Simulation summary

With PET-MAD-S 1.6+D3(BJ) (machine-learned potential), we obtain for SO2 (space group P1) (at 1 GPa) a lowest optical phonon at the zone centre (negative if imaginary) of 69.70 cm⁻¹. Calculations on barium nitride hydride (space group P-3m1, no. 164) with r2SCAN yield a volume of 23.0 Å³/atom. Measurements on Ba2NH (R-3m) find a volume of 23.97 Å³/atom (293 K, diffraction). Calculations on RbCdInBr6 (space group P312) with PBEsol yield a volume of 36.1 Å³/atom. Calculations on intermetallic La$_4$NiPt$_3$Bi$_4$ (space group P-43m, no. 215) with mTASK yield a theoretical band gap of 0.00 eV.